DFT results

At the CHGNet 0.3.0 (machine-learned potential) level, ordered Mg0.5Zn0.5O in P3m1, no. 156 (+3% biaxial strain in the (0001) plane) shows an energy relative to the unstrained cell of 9.171 meV/atom and a mean in-plane stress, positive in tension of 4.194 GPa. At the DFT-LDA level, SnGeSSe in Pm, no. 6 (-1.5% biaxial strain in the (001) plane) shows a hole mass (harmonic mean over directions) of 0.282 m_e. At the MACE-MPA-0+D3(BJ) (machine-learned potential) level, LaOI in P4/nmm shows a volume of 25.3 Å³/atom. When it is measured, the volume is 26.12 Å³/atom (diffraction). At the GGA-PBEsol level, LaYO3 in P3m1, no. 156 (+2% biaxial strain in the (0001) plane) shows a volume of 14.9 Å³/atom. At the SevenNet-0 (machine-learned potential) level, VO2(R) shows a volume of 10.4 Å³/atom. Measurements on it find a volume of 9.77 Å³/atom (diffraction). According to GGA-PBEsol, CdMgSSe in P3m1 (+1.5% uniaxial strain along [1-100]) has a calculated band gap of 1.04 eV. According to GGA-PBE, Cs2Mg3N2Se in P6/mmm has a calculated band gap of 0.26 eV. According to GGA-PBEsol, LaB6 in Pm-3m, no. 221 (remark: doubtful; without LO-TO splitting) has a highest zone-center phonon of 1288 cm-1. Measurements on it find a highest zone-centre phonon of 1256 cm⁻¹ (single crystal, A1g mode, highest of the Raman-active modes, Raman scattering). According to PET-OMat-S (machine-learned potential), WGeSi in Cm, no. 8 has a lowest optical phonon at the zone centre (negative if imaginary) of 86.91 cm⁻¹. According to DFT-LDA, Zn4As2S in P4/mmm has a density of states within about 0.2 eV of the Fermi level of 0.327 states/eV per atom. According to PW91, a two-dimensional structure of PtSe2 (on the lattice of ZrSe2) has a lowest optical phonon at the zone centre (negative if imaginary) of 165.1 cm⁻¹. According to r²SCAN, Ga2O3 in P-3m1, no. 164 has an electron effective mass of 0.29 m_e. Experimentally, Ga2O3 (β, C2/m) has an electron mass of 0.28 m_e (single crystal, approximate). At the DFT-LDA level, NaNCO in R3m, no. 160 shows a lowest optical phonon at the zone centre (negative if imaginary) of 132.4 cm⁻¹, a mean electronic relative permittivity of 2.297, a long-wavelength refractive index (mean over directions) of 1.516 and a birefringence (extraordinary less ordinary index) of 0.269. Measurements on NaNCO (R3m) find a refractive index of 1.627 (F5_1 type, at 589 nm, along c). According to mBJ, ordered Sn0.125Si0.875C in Cm, no. 8 has a hole mass (harmonic mean over directions) of 0.714 m_e. At the PBE+D3(BJ) level, CdCl2 in R-3m, no. 166 shows a lattice constant a of 3.858 Å, a lattice constant c of 17.47 Å, a density of 4.057 g/cm³, a mean distance to the nearest neighbour of 2.655 Å, a shortest distance from Cl to its first shell of neighbours of 2.655 Å and a longest distance from Cl to its first shell of neighbours of 2.655 Å. Experimentally, CdCl2 (R-3m) has a = 3.854 Å (CdCl2 type) and a density of 4.047 g/cm³ (hexagonal, 298 K). According to GGA-PBE, ordered Cr3P0.5As1.5 in Cmc2_1, no. 36 has a volume of 14.1 Å³/atom. At the GGA-PBE level, ordered Ga0.5Al0.5As in Cm, no. 8 (P1 order) shows a lattice constant a of 21.08 Å, a lattice constant b of 4.062 Å, a lattice constant c of 7.027 Å, a density of 4.328 g/cm³, a mean distance to the nearest neighbour of 2.483 Å and a β of the conventional cell of 109.4 °. At the DFT-LDA level, NaBiZr2O6 in R3 (+2% biaxial strain in the (10-10) plane) shows a calculated smallest direct gap of 3.415 eV. At the MACE-MPA-0 (machine-learned potential) level, Ni5Co4Pd in P4/m, no. 83 shows a lowest optical phonon at the zone centre (negative if imaginary) of 34.91 cm⁻¹. At the GGA-PBEsol level, CdCu2O3 in P3m1, no. 156 (-0.8% biaxial strain in the (0001) plane) shows a volume of 12.5 Å³/atom. At the HSE06@PBE level, Ge2As2Te5 in P-3m1, no. 164 shows a calculated smallest direct gap of 0.619 eV. According to GGA-PBEsol, NiPt in R-3m (+2.4% uniaxial strain along [0001]) has a volume of 13.2 Å³/atom. According to GGA-PBEsol, FeSe in P6_3/mmc, no. 194 (at 3 GPa) has a density of states within about 0.2 eV of the Fermi level of 1.034 states/eV per atom, a mean Fermi velocity of 3.144 10⁵ m/s, a spin polarisation near the Fermi level of -19.51 % and a largest spin moment on one atom of 1.537 μB. At the PBE+U level, Ba3SmV2O8 in Amm2, no. 38 (remark: 4f levels left out) shows a calculated gap between filled and empty bands at the mesh's k-points, which can be wider than the band gap (0 if under 0.1 eV) of 1.22 eV. At the HSE level, Sc2Si2O7 in P2_1/m, no. 11 shows a calculated smallest direct gap of 6.596 eV. At the GGA-PBEsol level, LaYAl2O6 in I-42m (+2.4% uniaxial strain along [110], other dimensions held) shows an energy relative to the unstrained cell of 5.605 meV/atom and a uniaxial stress, positive in tension of 7.078 GPa. According to GGA-PBE, TiHfSiGe in Pmmm, no. 47 has a volume of 17.1 Å³/atom. According to SevenNet-l3i5 (machine-learned potential), Pb2FeTaO6 in Fm-3m, no. 225 (+1% uniaxial strain along [111]) (remark: not the ground state) has an energy relative to the unstrained cell of 0.822 meV/atom and a uniaxial stress, positive in tension of 1.994 GPa. At the GGA-PBE level, fcc Mo shows a density of states within about 0.2 eV of the Fermi level of 1.250 states/eV per atom and a mean Fermi velocity of 5.503 10⁵ m/s. According to GGA-PBE, La4Y2O9 in R3, no. 146 (-1% biaxial strain in the (0001) plane) has an electron effective mass of 1.20 m_e. At the DFT-LDA level, GeSi2 in P-3m1, no. 164 (-1% biaxial strain in the (0001) plane) shows a hole mass (harmonic mean over directions) of 0.186 m_e, an energy relative to the unstrained cell of 2.787 meV/atom and a mean in-plane stress, positive in tension of -2.243 GPa. According to GGA-PBE, Hf4SnGeSi2O16 in P-4m2, no. 115 (+1.5% biaxial strain in the (001) plane, other dimensions held) has an energy relative to the unstrained cell of 6.370 meV/atom and a mean in-plane stress, positive in tension of 5.929 GPa.